1. Rb2Cd2H4ClF [I4/mmm, No. 139]: SG4 volume per atom 17.6 A^3/atom
2. intermetallic YCuAu4 [R3m, No. 160]: PET-MAD-S 1.6 (machine-learned potential) VRH shear modulus G 29.37 GPa, modulus of elasticity (Hill average) 81.37 GPa, second-order elastic constant C11 154.2 GPa, second-order elastic constant C12 95.58 GPa, second-order elastic constant C13 98.72 GPa, second-order elastic constant C33 171.0 GPa
3. LiO (lithium peroxide) [P42/mnm, No. 136], -3% biaxial strain in the (001) plane: HSE06 calculated Eg (direct) 5.911 eV; vs measured: unstrained LiO (P63/mmc): optical gap 3.0 eV (powder, 295 K, UV/Vis diffuse reflectance)
4. intermetallic In4Sn [C2/m, No. 12]: rev-vdW-DF2 N(E) within ~0.2 eV of EF 0.452 states/eV per atom
5. B2 AuMg [Pm-3m]: PBEsol+D3(BJ) volume per atom 16.5 A^3/atom; vs measured: volume 17.31 Å³/atom (diffraction)
6. magnesium yttrium tin nitride MgY2SnN4 [I-42m, No. 121]: PBEsol electron band mass 0.26 m_e
7. B2 CoFe [Pm-3m, No. 221]: r2SCAN+rVV10 enthalpy of formation -0.23 eV atom⁻¹
8. palladium silver oxide PdAgO2 [Pmmm, No. 47]: PBEsol N(E) within ~0.2 eV of EF 0.420 states/eV per atom, average Fermi velocity 3.334 10⁵ m/s